Calculated properties

In2Al5GaTe4S4 in Cm, +2.4% biaxial strain in the (100) plane
functional: HSE06+D3
unit-cell parameter a: 33.81 Å
b: 3.965 Å
cell parameter along the c axis: 6.865 Å
theoretical density: 3.955 g/cm^3
⟨d$_{NN}$⟩: 2.534 Å
distance from gallium to the closest atom in its first coordination shell: 2.476 Å

NaCuSe in Cmme, -2% biaxial strain in the (001) plane
functional: DFT (PBEsol)
unit-cell parameter a: 6.710 Å
b: 8.369 Å
cell parameter along the c axis: 5.195 Å
theoretical density: 3.769 g/cm^3
⟨d$_{NN}$⟩: 2.464 Å
distance from copper to the closest atom in its first coordination shell: 2.247 Å

hexagonal Au$_2$Nb in P6/mmm, hexagonal
functional: DFT (PBEsol)
unit-cell parameter a: 4.637 Å
cell parameter along the c axis: 2.738 Å
theoretical density: 15.85 g/cm^3
⟨d$_{NN}$⟩: 2.698 Å
lab value: a = 4.63, c = 2.73 Å (diffraction)

MgSiO3 post-perovskite in Cmcm, -3% biaxial strain in the (001) plane
functional: HSE06 hybrid DFT
unit-cell parameter a: 2.599 Å
b: 8.808 Å
cell parameter along the c axis: 6.726 Å
theoretical density: 4.330 g/cm^3
⟨d$_{NN}$⟩: 1.815 Å
distance from silicon to the closest atom in its first coordination shell: 1.763 Å
lab value: unstrained MgSiO3 (enstatite, Pbca): density 3190 kg/m³, or 3.19 g/cm³

monoclinic Ge$_6$SSe$_4$Te in Cm, monoclinic, pressure: 4.5 GPa
functional: r2SCAN meta-GGA
unit-cell parameter a: 20.10 Å
b: 3.892 Å
cell parameter along the c axis: 7.018 Å
theoretical density: 5.836 g/cm^3
⟨d$_{NN}$⟩: 2.581 Å

rhombohedral Al$_2$In$_3$N$_4$Sb in R3m, rhombohedral, pressure: 3 GPa
functional: r2SCAN meta-GGA
unit-cell parameter a: 3.501 Å
cell parameter along the c axis: 45.77 Å
theoretical density: 5.909 g/cm^3
⟨d$_{NN}$⟩: 2.101 Å
distance from nitrogen to the closest atom in its first coordination shell: 1.821 Å
longest N bond length in the first coordination shell: 2.249 Å

monoclinic HfCs$_2$F$_4$Br$_2$ in C2/m, monoclinic, +2% equibiaxial strain in (001)
functional: r2SCAN meta-GGA
unit-cell parameter a: 14.70 Å
b: 6.543 Å
cell parameter along the c axis: 5.418 Å
theoretical density: 4.336 g/cm^3
⟨d$_{NN}$⟩: 2.363 Å
distance from fluorine to the closest atom in its first coordination shell: 1.974 Å

tetragonal Mo$_3$GeSi$_5$ in I4mm, tetragonal, +2% equibiaxial strain in (110)
functional: r2SCAN meta-GGA
unit-cell parameter a: 3.245 Å
cell parameter along the c axis: 24.14 Å
theoretical density: 6.546 g/cm^3
⟨d$_{NN}$⟩: 2.609 Å
distance from molybdenum to the closest atom in its first coordination shell: 2.603 Å
longest Mo bond length in the first coordination shell: 2.846 Å

Ga5N2PAs2 in R3m
functional: r2SCAN meta-GGA
unit-cell parameter a: 3.663 Å
cell parameter along the c axis: 45.13 Å
theoretical density: 5.295 g/cm^3
⟨d$_{NN}$⟩: 2.155 Å

NiAs-type AlAs, under uniaxial strain of +1% in the [0001] direction
functional: r2SCAN meta-GGA
unit-cell parameter a: 3.750 Å
cell parameter along the c axis: 5.961 Å
theoretical density: 4.663 g/cm^3
⟨d$_{NN}$⟩: 2.628 Å
distance from aluminum to the closest atom in its first coordination shell: 2.628 Å
longest Al bond length in the first coordination shell: 2.628 Å
lab value: unstrained AlAs (phase not stated): density 3760 kg/m³ (4 K)

monoclinic AgPdSr$_2$ in P2$_1$/m, monoclinic
functional: r2SCAN meta-GGA
unit-cell parameter a: 6.257 Å
b: 4.630 Å
cell parameter along the c axis: 8.650 Å
theoretical density: 5.508 g/cm^3
⟨d$_{NN}$⟩: 3.038 Å
conventional unit cell angle β: 110.4 degrees

Ta3W2Mo3 in Imm2
functional: r2SCAN meta-GGA
unit-cell parameter a: 3.202 Å
b: 4.567 Å
cell parameter along the c axis: 18.09 Å
theoretical density: 15.04 g/cm^3
⟨d$_{NN}$⟩: 2.733 Å
distance from tungsten to the closest atom in its first coordination shell: 2.691 Å

rhombohedral SnCdPb$_3$Te$_5$ in R3m, rhombohedral, +0.8% equibiaxial strain in (0001)
functional: r2SCAN meta-GGA
unit-cell parameter a: 4.570 Å
cell parameter along the c axis: 55.03 Å
theoretical density: 7.459 g/cm^3
⟨d$_{NN}$⟩: 3.189 Å
distance from cadmium to the closest atom in its first coordination shell: 3.100 Å
longest Cd bond length in the first coordination shell: 3.103 Å

monoclinic BaSiP$_2$O$_8$ in C2/m, monoclinic, -2.4% equibiaxial strain in (001)
functional: HSE06 hybrid DFT
unit-cell parameter a: 7.775 Å
b: 4.835 Å
cell parameter along the c axis: 7.763 Å
theoretical density: 4.058 g/cm^3
⟨d$_{NN}$⟩: 1.634 Å
distance from barium to the closest atom in its first coordination shell: 2.735 Å

monoclinic SnAg$_4$Pd$_2$Mg$_8$Si in C2/m, monoclinic, pressure: 6 GPa
functional: r2SCAN meta-GGA
unit-cell parameter a: 15.23 Å
b: 4.510 Å
cell parameter along the c axis: 7.878 Å
theoretical density: 6.127 g/cm^3
⟨d$_{NN}$⟩: 2.709 Å
distance from silicon to the closest atom in its first coordination shell: 2.737 Å

trigonal Si$_3$C$_2$Sn in P3m1, trigonal, pressure: 12 GPa
functional: r2SCAN meta-GGA
unit-cell parameter a: 3.371 Å
cell parameter along the c axis: 17.18 Å
theoretical density: 4.460 g/cm^3
⟨d$_{NN}$⟩: 1.974 Å
distance from carbon to the closest atom in its first coordination shell: 1.831 Å
longest C bond length in the first coordination shell: 2.162 Å

orthorhombic AlCuNi in Imma, orthorhombic, pressure: 6 GPa
functional: r2SCAN meta-GGA
unit-cell parameter a: 4.545 Å
b: 4.773 Å
cell parameter along the c axis: 6.561 Å
theoretical density: 6.963 g/cm^3
⟨d$_{NN}$⟩: 2.433 Å
distance from nickel to the closest atom in its first coordination shell: 2.325 Å

monoclinic AlScY$_2$N$_4$ in C2/m, monoclinic
functional: DFT (PBEsol)
unit-cell parameter a: 10.68 Å
b: 3.236 Å
cell parameter along the c axis: 5.658 Å
theoretical density: 5.264 g/cm^3
⟨d$_{NN}$⟩: 2.241 Å
conventional unit cell angle β: 99.35 degrees

cubic Ru$_{12}$Mo in Im$\bar{3}$, cubic
functional: r2SCAN meta-GGA
unit-cell parameter a: 7.175 Å
theoretical density: 11.77 g/cm^3
⟨d$_{NN}$⟩: 2.591 Å
distance from molybdenum to the closest atom in its first coordination shell: 2.657 Å
longest Mo bond length in the first coordination shell: 2.657 Å

tetragonal V$_5$Sb$_4$ in I4/m, tetragonal
functional: r2SCAN meta-GGA
unit-cell parameter a: 9.831 Å
cell parameter along the c axis: 3.461 Å
theoretical density: 7.365 g/cm^3
⟨d$_{NN}$⟩: 2.672 Å
lab value: a = 9.81, c = 3.5 Å (Ti5Te4 type)

cubic Cu$_3$La$_3$Sb$_4$ in I$\bar{4}$3d, cubic
functional: r2SCAN meta-GGA
unit-cell parameter a: 9.887 Å
theoretical density: 7.521 g/cm^3
⟨d$_{NN}$⟩: 2.827 Å
distance from copper to the closest atom in its first coordination shell: 2.741 Å
longest Cu bond length in the first coordination shell: 3.027 Å
lab value: a = 9.83 Å

tetragonal Al$_4$NiRh$_3$ in P4/mmm, tetragonal
functional: r2SCAN meta-GGA
unit-cell parameter a: 2.967 Å
cell parameter along the c axis: 11.69 Å
theoretical density: 7.671 g/cm^3
⟨d$_{NN}$⟩: 2.547 Å

monoclinic Sn$_3$CdPb$_2$S$_6$ in C2/m, monoclinic, under uniaxial strain of -2% in the [100] direction
functional: DFT (PBEsol)
unit-cell parameter a: 17.37 Å
b: 4.098 Å
cell parameter along the c axis: 8.166 Å
theoretical density: 6.278 g/cm^3
⟨d$_{NN}$⟩: 2.722 Å
distance from sulfur to the closest atom in its first coordination shell: 2.600 Å

rhombohedral InRu$_4$Nb$_3$ in R$\bar{3}$m, rhombohedral, +0.75% equibiaxial strain in (0001)
functional: r2SCAN meta-GGA
unit-cell parameter a: 4.505 Å
cell parameter along the c axis: 21.85 Å
theoretical density: 10.35 g/cm^3
⟨d$_{NN}$⟩: 2.677 Å
distance from niobium to the closest atom in its first coordination shell: 2.645 Å
longest Nb bond length in the first coordination shell: 3.191 Å